* tetragonal Fe-Mn compound Fe₄Mn [I4/mmm]: MEAM (force field) elastic constant C44 110.9 GPa, Poisson's ratio (Hill average) 0.290, longitudinal speed of sound in a polycrystal 5.866 km/s, transverse speed of sound in a polycrystal 3.192 km/s, elastic Debye temperature 465.2 K
* tetragonal Sr₂NiWO₆: BLYP computed band gap 0.85 eV; vs expt.: band gap = 3.3 eV (powder, UV-vis diffuse reflectance)
* rhombohedral ordered Si₀.₅Sn₀.₅ [R3̄m]: DFT (LDA) lowest optical phonon at the zone centre (negative if imaginary) 50.93 cm⁻¹
* trigonal TiSn₂S₃Se₃ [P3m1]: r2SCAN+rVV10 electron effective mass 0.79 electron masses
* orthorhombic FeSbO₄ [F222], +2.4% biaxial strain parallel to (100), zero out-of-plane strain: DFT-PBE (remark: doubtful: differences from other cells or methods may come from unequal k-meshes, smearings or other settings) largest spin moment on one atom 3.640 μB
* orthorhombic Co-Pt-Pd-Ni compound Co₃PtPdNi [Pmm2]: DFT-PBE density of states within about 0.2 eV of the Fermi level 1.192 states/eV per atom, spin polarisation near the Fermi level -73.17 %, largest spin moment on one atom 1.860 μB
* rhombohedral Ga₂BN₃ [R3]: PET-MAD-S 1.6 (machine-learned potential) volume 9.3 Å³ per atom
* MnCoB2 [Pmn21], -0.5% uniaxial strain along [100]: DFT-PBEsol volume 7.8 Å³ per atom
* tetragonal ordered Hf₀.₅Ti₀.₅O₂ [P4̄m2]: PET-OMAD-S (machine-learned potential) volume 10.3 Å³ per atom
* GaAsP2S6 [P21]: rev-vdW-DF2 electron effective mass 0.90 electron masses
* 3R-NbSe₂: r2SCAN+rVV10 density of states within about 0.2 eV of the Fermi level 0.882 states/eV per atom, mean Fermi velocity 2.409 10⁵ m/s
* Mg2SiO4 [I4/mmm]: DFT-r2SCAN computed smallest direct gap 5.036 eV; vs expt.: Mg2SiO4 (forsterite, Pnma): band gap = 8.8 eV